Calculated properties

r2SCAN+SOC run on Pd2Ge3(001) surface [Pnma, no. 62], 9.5 Å slab (remark: doubtful: it includes the strain energy of another functional's geometry) finished: surface energy per unit area = 1.13 J/m^2
HSE03 run on ordered In0.5Ga0.5Se [P3m1, no. 156], substitutional Bi on the Se site (site 4 of 4), 1 in every 16 substituted (remark: doubtful) finished: net μ_spin per cell = 0.000 μ_B, maximum local spin moment = 0.000 μ_B
DFT-r2SCAN run on V3W6Cr2(110) surface [C2/m, no. 12], 4.2 Å slab finished: D(E) averaged from about 0.2 eV below to about 0.2 eV above E_F = 1.151 states/eV per atom
HSEsol run on Ti2Pt2In(100) surface [P4/mbm, no. 127], 11.0 Å slab finished: D(E) averaged from about 0.2 eV below to about 0.2 eV above E_F = 0.588 states/eV per atom
DFT-HSE06 run on MgBeCd4Zn2Te8 [Cm, no. 8] finished: ΔE_f = -0.61 eV atom⁻¹
DFT-PBEsol run on Zn3CoF8 [C2/m, no. 12] finished: ΔE_f = -2.13 eV atom⁻¹
DFT-PBEsol run on InGa2AlP4 [Pm, no. 6], substitutional Pb on the In site, 1 in every 4 substituted finished: energy of substitution = 1.66 eV
BEEF-vdW run on FeRh4ZnSnPb [I-4m2] (remark: doubtful: it includes the strain energy of another functional's geometry) finished: ΔE_f = -0.18 eV atom⁻¹
DFT-r2SCAN run on GdAu2In [Fm-3m] finished: calculated E_gap = 0.00 eV
DFT-r2SCAN run on TiMnIrGe [F-43m, no. 216], neutral Ir vacancy, 32-site supercell (remark: doubtful) finished: calculated gap between the highest occupied and lowest unoccupied levels = 0.000 eV
DFT-r2SCAN run on D03 Fe3Ge finished: a = 5.751 angstrom, volumetric mass density = 8.388 g cm⁻³, average nearest-neighbour interatomic distance = 2.490 angstrom, minimum distance between any two atoms = 2.490 angstrom [experiment: Fe3Ge (Fm-3m): a = 5.77 Å (nanostructure, HAADF-STEM)]
DFT-r2SCAN run on YAlSi [P-62m] finished: D(E) averaged from about 0.2 eV below to about 0.2 eV above E_F = 0.297 states/eV per atom
r2SCAN+rVV10 run on ordered Sn0.25Si0.75 [Pmmn, no. 59] finished: calculated lowest direct band-gap energy E_dir = 0.556 eV
HSE12 run on OsAl2(110) surface [I4/mmm, no. 139], 8.9 Å slab finished: calculated E_gap = 0.00 eV
PET-OMat-S (machine-learned potential) run on CoAsO4 [Imma, no. 74] finished: frequency of the lowest Γ-point optical mode (negative values denote imaginary frequencies) = 130.3 cm-1
DFT-PBEsol run on Al5Si(10-10) surface [P-62m, no. 189], 4.2 Å slab finished: surface energy per unit area = 1.11 J/m^2
vdW-DF-cx run on MgSn4Te5 [R-3m], (11-20) surface, 8.8 Å film finished: calculated E_gap = 0.97 eV
DFT-PBEsol run on CrIr3 [P63/mmc], neutral Ir vacancy, 24-atom cell finished: D(E) averaged from about 0.4 eV below to about 0.4 eV above E_F = 0.843 states/eV per atom, degree of spin polarisation around E_F = 17.26 %, net μ_spin per cell = 2.656 μ_B, maximum local spin moment = 0.739 μ_B
OFR2 run on Ca2Ge3O8(110) surface [C2/m, no. 12], 15.4 Å slab finished: valence band maximum below the vacuum level = 6.62 eV
HSE12s run on FePt2 [I4/mmm], (001) surface, 11.3 Å film (remark: doubtful) finished: vacuum work function = 5.27 eV
SevenNet-0+D3(BJ) (machine-learned potential) run on two-layer pseudowollastonite (CaSiO3) [C2/c], B substituting for Si (site 1 of 2), 1 in 6 finished: energy of substitution = 3.07 eV
DFT-HSE06 run on MgZrPtPd [F-43m, no. 216], substitutional Cu on the Mg site, 1 in every 8 substituted finished: energy of substitution = 0.93 eV
HISS+SOC run on WCr(001) surface [Imma, no. 74], 4.3 Å slab (remark: doubtful: it includes the strain energy of another functional's geometry) finished: surface energy per unit area = 3.74 J/m^2
DFT-HSE06 run on Sc2ZrN2(11-20) surface [R-3m, no. 166], 9.6 Å slab (remark: doubtful: it includes the strain energy of another functional's geometry) finished: surface energy per unit area = 2.12 J/m^2
DFT-r2SCAN run on Mn2Bi3, (0001) film, about 9 Å thick, with Re for the outermost Mn (remark: doubtful) finished: vacuum work function = 3.86 eV
DFT-HSE06 run on ordered Hf0.2Ti0.8C(110) surface [I4/m, no. 87], 9.8 Å slab finished: vacuum work function = 4.38 eV
SCAN+rVV10 run on KBa3Nb4O12 [P4/mmm, no. 123], substitutional Cl on the O site (site 3 of 3), 1 in every 24 substituted finished: D(E) averaged from about 0.4 eV below to about 0.4 eV above E_F = 0.250 states/eV per atom
DFT-r2SCAN run on Ti6NbBi [Amm2, no. 38], neutral Ti vacancy (site 3 of 4), 32-site supercell (remark: doubtful: the result may have an error that comes from the set-up or the analysis) finished: average displacement of first-nearest-neighbor atoms away from the defect site = -0.062 angstrom
DFT-r2SCAN run on TiTaC [P3m1], (11-20) surface, 7.6 Å film finished: D(E) averaged from about 0.2 eV below to about 0.2 eV above E_F = 0.655 states/eV per atom
DFT-r2SCAN run on Nb5Mo [P4/mmm, no. 123], substitutional Ti on the Nb site (site 1 of 3), 1 in every 20 substituted finished: D(E) averaged from about 0.4 eV below to about 0.4 eV above E_F = 1.191 states/eV per atom
DFT-r2SCAN run on FeRh2Ge [I4/mmm] finished: elastic stiffness coefficient c12 = 198.6 GPa, elastic stiffness coefficient c13 = 176.5 GPa, elastic stiffness coefficient c33 = 312.9 GPa, elastic stiffness coefficient c44 = 89.72 GPa, maximum local spin moment = 3.352 μ_B, Poisson's ratio (Voigt–Reuss–Hill average) = 0.339
DFT-r2SCAN run on InCu3Au4Sn4(100) surface [C2/m, no. 12], 19.9 Å slab finished: D(E) averaged from about 0.2 eV below to about 0.2 eV above E_F = 0.315 states/eV per atom